DFT results

1. C [R-3m], -1% uniaxial strain along [11-20]: GFN1-xTB (tight binding) V/N 9 Å³ per atom; vs experiment: unstrained C (Fd-3m): volume 5.67 Å³/atom (293 K, diffraction)